1. rocksalt yttrium monosulfide, -1.6% equibiaxial strain in (001): PBEsol cell volume per atom 19.7 A^3/atom [measured: unstrained YS (Fm-3m): volume = 20.65 Å³/atom (diffraction)]